Formula; Symmetry; Case; Theory; Remark; Result; experimental value
Sc3O; P6322; -; GGA-PBEsol; -; min. optical phonon freq. at Γ (imag. as negative) 147.9 cm-1; -
ZnGaSnBi3; Imm2; -; LDA; -; volume 33 Å³ per atom; -
MnCu2Pt2Pd4; Imm2; -; GGA-PBEsol; -; "ρ 13.29 g/cc; average nearest-neighbour interatomic distance 2.633 Å; unit-cell edge length a 3.832 Å; length of lattice vector b 8.093 Å; c lattice constant 8.045 Å; average distance from the Mn site to its 12 nearest neighbors 2.671 Å"; -
ReMo3S2Se4Te2; P3m1; -; HSE06+D3(BJ); -; theoretical band gap 0.0 eV; -
InGaZnO4; R3m; ε_biax = -1.5% in the (11-20) plane; PET-OMat-S (machine-learned potential); -; volume 12 Å³ per atom; -
CH3N3O2Se; P-1; at 4 GPa; r2SCAN+D4; -; volume 10 Å³ per atom; -
Rb4HfSe4; I-42m; +0.75% biaxial strain in the (001) plane; MGGAC; -; theoretical E_g^dir 3.383 eV; -
TiAg; P4/mmm; -; HSE; -; theoretical band gap 0.0 eV; -
La3Ag2NiSn3; P-62m; -; HSE; -; "c33 101.7 GPa; c44 43.83 GPa; Hill-averaged Poisson ratio 0.289; v_L (polycrystal) 3.812 km/s; S-wave velocity of the polycrystalline material 2.077 km/s; elastic-constant Debye temperature T_D 236.6 K"; -
beta-O; R-3m; -; rev-vdW-DF2; -; "polycrystalline shear modulus in the Voigt-Reuss-Hill approximation 1.96 GPa; E_VRH 5.23 GPa; c11 8.14 GPa; c12 4.75 GPa; c13 0.88 GPa; c33 17.80 GPa"; -
HfPd; P4/nmm; -; HSE; -; volume 18 Å³ per atom; -
SnO; Pmn21; -; rev-vdW-DF2; -; electron effective mass 0.34 mₑ; -
BaZnBiH; P3m1; -; HSE; -; theoretical band gap 1.1 eV; -
C16H20S2; P-1; -; r2SCAN+D3(BJ); -; theoretical E_g^dir 2.685 eV; -
C7H12Cl6N6O6; C2; -; rVV10; -; volume 12 Å³ per atom; volume 12.30 Å³/atom (295 K, diffraction)
alpha-Zn2V2O7; -; pressurized to 4.5 GPa; r²SCAN; -; direction-averaged hole mass m_h (harmonic mean) 2.583 mₑ; -
HfAu2; I4/mmm; pressurized to 9 GPa; LDA; -; "N(E) within ~0.2 eV of E_F 0.467 states/eV per atom; mean carrier speed at the Fermi energy 3.000 10⁵ m/s"; -
vacancy-ordered double perovskite Cs2PtCl6; -; -0.8% [110] uniaxial strain; DSH; -; theoretical band gap 5.1 eV; unstrained Cs2PtCl6 (Fm-3m): optical gap 2.16 eV (powder)
ZrMnGe; P-62m; -; PET-OMat-S (machine-learned potential); -; K_0 103 GPa; -
MgAg2GeTe4; P1; -; GW (G0W0@r2SCAN); -; theoretical band gap 0.8 eV; -
BC8 Si; -; -1.5% [110] uniaxial strain; r²SCAN; -; "ρ 2.564 g/cc; average nearest-neighbour interatomic distance 2.316 Å; shortest bond length from Si to its first coordination sphere 2.315 Å; longest Si bond length in the first coordination shell 2.392 Å; average strain perpendicular to the loading direction 0.281 %"; Si (Si-III (gamma), cubic, Ia-3): density 2.559 g/cm³ (metastable, after pressure release)
TaCo; Pm-3m; -; GGA-PBEsol; not the ground state; volume 14 Å³ per atom; -
NbVS2Se2; P-3m1; -; rVV10; -; formation energy from the elements -0.9 eV atom⁻¹; -
Mo2Re2S3Te5; P3m1; pressurized to 2 GPa; r2SCAN+rVV10; -; relative volume change -4.590 %; -